Simulation summary

ordered Rb0.5K0.5MgAs (space group P4mm)
functional: PET-OMat-S (machine-learned potential)
mean atomic volume: 29 Å3/atom

Mg3Cu2In intermetallic (space group P4/mmm), +0.75% (001) biaxial strain
functional: PET-MAD-S 1.6 (machine-learned potential)
mean atomic volume: 18 Å3/atom

strontium zirconium oxide Sr6ZrO8 (space group Fm-3m), at a pressure of 2 GPa
functional: SCAN+rVV10
mean atomic volume: 17 Å3/atom

Y5SbBi4 (space group Immm)
functional: SevenNet-l3i5 (machine-learned potential)
mean atomic volume: 32 Å3/atom

CaZn2PBr3 (space group Pm)
functional: DFT (PBEsol)
mean atomic volume: 26 Å3/atom

ordered MnHgSe0.5Te1.5 (space group P3m1)
functional: HSE06 hybrid DFT
remark: not the ground state
mean atomic volume: 33 Å3/atom

Sn2Te2S (space group C2/m)
functional: vdW-DF2
mean atomic volume: 33 Å3/atom

chalcopyrite MgGeAs2
functional: DFT-LDA
mean atomic volume: 24 Å3/atom

gold indium telluride AuInTe2 (space group I-42d)
functional: HSE06 hybrid DFT
mean atomic volume: 33 Å3/atom

iridium silver telluride IrAgTe4 (space group P2/m), at a pressure of 1 GPa
functional: PET-OMAD-S (machine-learned potential)
mean atomic volume: 25 Å3/atom

barium zirconium vanadium oxide BaZrV2O8 (space group P-3m1)
functional: r2SCAN+rVV10
mean atomic volume: 16 Å3/atom

YScCd intermetallic (space group I4mm)
functional: LAK
mean atomic volume: 27 Å3/atom

SrTiO3 (space group R3c)
functional: r2SCAN+D3(BJ)
mean atomic volume: 12 Å3/atom
experiment: SrTiO3 (Pm-3m): volume = 11.91 Å³/atom (diffraction)

ordered CaMgSi1.5Ge1.5 (space group Pm)
functional: PET-OMAD-S (machine-learned potential)
mean atomic volume: 23 Å3/atom

Al4NP2As (space group P-4m2)
functional: GFN1-xTB (tight binding)
mean atomic volume: 19 Å3/atom

ordered SrS0.2Se0.8 (space group I4/mmm), at a pressure of 4 GPa
functional: r2SCAN meta-GGA
mean atomic volume: 28 Å3/atom

Mg2PN3 (space group Cmc21), -0.5% uniaxial deformation along [001]
functional: r2SCAN meta-GGA
mean atomic volume: 11 Å3/atom
experiment: unstrained Mg2PN3 (Cmc21): volume = 10.87 Å³/atom (diffraction)

nickel silicide NiSi2 (space group Fm-3m), +3% uniaxial deformation along [110]
functional: MACE-MPA-0 (machine-learned potential)
mean atomic volume: 14 Å3/atom
experiment: unstrained NiSi2 (Fm-3m): volume = 13.17 Å³/atom (diffraction)

CuGeSb (space group P213)
functional: BEEF-vdW
mean atomic volume: 21 Å3/atom

indium gallium scandium phosphide InGaScP3 (space group P63mc)
functional: DFT (PBEsol)
mean atomic volume: 24 Å3/atom

ordered Ga0.625Al0.375Sb0.5As0.5 (space group Amm2), -3% uniaxial deformation along [100]
functional: PET-OMat-S (machine-learned potential)
mean atomic volume: 26 Å3/atom

CuSc4AlTe8 (space group P-42m)
functional: r2SCAN meta-GGA
mean atomic volume: 35 Å3/atom

Fr2RhF5 (space group P4/mmm), -3% biaxial strain in the (001) plane
functional: r2SCAN meta-GGA
mean atomic volume: 22 Å3/atom

Ca3Pt4Zn intermetallic (space group I4/mmm)
functional: PET-OMAD-S (machine-learned potential)
mean atomic volume: 18 Å3/atom